Calculated properties

Crystal & Space group & Case & Theory & Remark & Result & expt. \\
\hline
parascandolaite (potassium trifluoromagnesate) & - & neutral O_i, 40-atom host supercell, chemical potentials taken from the elemental phases & GGA-PBEsol & - & energy of formation 3.43 eV & - \\
Al1 In1 N1 Sb1 & P3m1 & - & GGA-PBEsol & - & minimum optical phonon frequency ω_min at the Γ point (imaginary modes negative) 60.66 1/cm & - \\
calcium metavanadate & C2/m & - & GGA-PBE & - & cell parameter a 10.82 angstrom; unit cell dimension b 3.657 angstrom; cell parameter along the c axis 7.258 angstrom; crystallographic density Dx 2.800 g/cm³; average nearest-neighbor distance 1.791 angstrom; β (conventional cell) 100.7 deg & a = 10.063, b = 3.674, c = 7.04 Å (powder, synchrotron X-ray diffraction, on the paper's own axes) \\
monoclinic digallium trisulfide & Cc & neutral Vac_Ga (site 1 of 2), 30-atom simulation cell & GGA-PBE & - & mean outward displacement of first-shell atoms from the defect site -0.249 angstrom; maximum host-atom displacement 1.400 angstrom & - \\
ordered Hf0.5Ti0.5Si2 & F222 & - & GGA-PBE & - & formation energy -0.50 eV atom⁻¹ & - \\
orthorhombic dicadmium stannate & - & In_Cd, site fraction 1/8 & GGA-PBEsol & - & cell parameter a 5.583 angstrom; unit cell dimension b 9.997 angstrom; cell parameter along the c axis 3.218 angstrom; average of the 6 shortest interatomic distances from the doping site 2.255 angstrom; relative change in volume per atom 0.704 % & - \\
stannous sulfide & Pnma & (010) surface, 6.0 Å thick & r²SCAN & - & CBM depth below vacuum 4.26 eV & SnS (Pnma): electron affinity = 3.65 eV (single crystal, 300 K, XPS and IPES) \\
CuPt-ordered In0.5Al0.5P & R3m & Hg_In, site fraction 1/7 & r²SCAN & doubtful: it includes the strain energy of another functional's geometry & substitution energy E_sub 1.87 eV & - \\
CoCl2 & P-3m1 & sheet, 3 layers & HSEsol & - & calculated band gap 3.80 eV & CoCl2 (R-3m): band gap = 3.9 eV (film, 1 layer, scanning tunnelling spectroscopy at low temperature) \\
elemental gallium & R-3m & (0001) surface, 12.3 Å thick & r²SCAN & - & average nearest-neighbor distance 2.617 angstrom; height difference between the highest and lowest nuclei in the film 10.44 angstrom; closest atom–atom distance 2.446 angstrom & - \\
ordered Hf0.8Ti0.2S2 & C2/m & - & LDA & doubtful: the gap is so narrow that the bands may be inverted & direction-averaged hole mass mh (harmonic mean) 0.560 m_e & - \\
TaMoC2 (tantalum molybdenum carbide) & Imm2 & - & PET-OMAD-S (machine-learned potential) & - & formation energy -0.30 eV atom⁻¹ & - \\
SnPbSe2 (tin lead selenide) & P4/mmm & - & GGA-PBE & - & V/N 28.8 Å³/atom & - \\
ordered PtSe0.5S1.5 & - & sheet & GGA-PBEsol & doubtful & CBM depth below vacuum 4.75 eV & - \\
CoNi3Si4 & P21/m & (100) surface, 7.7 Å film & vdW-DF-cx & doubtful: it includes the strain energy of another functional's geometry & surface energy σ 2.26 J m-2 & - \\
ordered Hf0.5Zr0.5S2 & P2/m & - & HSE06@PBE & - & calculated band gap 1.61 eV & - \\
Al1 B3 N4 & Amm2 & - & GGA-PBE & - & formation energy -0.90 eV atom⁻¹ & - \\
MnCdV2O7 (manganese cadmium vanadium oxide) & C2 & - & PET-OMat-S (machine-learned potential) & not the ground state & V/N 14.2 Å³/atom & - \\
Mn1 Ni1 Se1 Te1 & P3m1 & - & PET-OMat-S (machine-learned potential) & - & bulk modulus B 77 GPa & - \\
hcp copper & - & (0001) surface, 19.1 Å thick & EAM (force field) & - & surface energy σ 1.85 J m-2 & Cu (Fm-3m): mean surface energy = 1.65 J/m² (solid-vapor) \\
Mg3Au intermetallic & P6_3/mmc & (0001) surface, 12.7 Å thick & EAM (force field) & - & surface energy σ 0.36 J m-2 & - \\
Fe2CoPt intermetallic & Cmcm & (001) surface, 4.1 Å thick & r²SCAN & - & magnetic moment 2.19 μB per atom & - \\
Cr2In & I4/mmm & (110) surface, 10.6 Å film & GGA-PBEsol & - & surface energy σ 1.66 J m-2 & - \\
C1 Ru2 Si1 & P2_1 & - & GGA-PBEsol & - & average DOS within approximately ±0.2 eV of the Fermi level 0.335 states/eV per atom & - \\
ordered In0.5Ga0.5ScO3 & Cm & - & LDA & doubtful: it includes the strain energy of another functional's geometry & formation energy -2.84 eV atom⁻¹ & - \\
SnGeSeS3 & Pm & - & optB88-vdW & doubtful & direction-averaged hole mass mh (harmonic mean) 0.742 m_e & - \\
Al3NPAs & P3m1 & (11-20) surface, 7.3 Å film & GGA-PBEsol & - & ionisation energy 5.32 eV & - \\
h-magnesium monoxide & P6_3/mmc & (10-10) surface, 15.1 Å thick & rigid-ion Morse (force field) & - & surface energy σ 1.08 J m-2 & MgO (phase not stated): surface energy = 1.2 J/m² (single crystal, 77 K, approximate mean effective surface energy to initiate cleavage, pre-cracked and tested at -196 C, double-cantilever beam cleavage) \\
ordered In0.2Ga0.4Al0.4Sb & R3m & - & HSEsol & - & calculated band gap 0.59 eV & - \\
B1 C7 Cs1 & Amm2 & neutral Vac_B, 36-atom simulation cell & HSE06@PBE & - & total spin moment ms of the cell 1 μB; maximum atom-resolved spin moment 0.207 μB & - \\
AuCuSn8 intermetallic & C222 & (010) surface, 11.6 Å thick & GGA-PBEsol & - & average nearest-neighbor distance 2.734 angstrom; height difference between the highest and lowest nuclei in the film 8.578 angstrom; closest atom–atom distance 2.677 angstrom & - \\
HfZr2S6 (hafnium zirconium sulfide) & P-3m1 & (11-20) surface, 9.3 Å thick & GGA-PBE & - & calculated direct gap Eg,dir 0.629 eV & - \\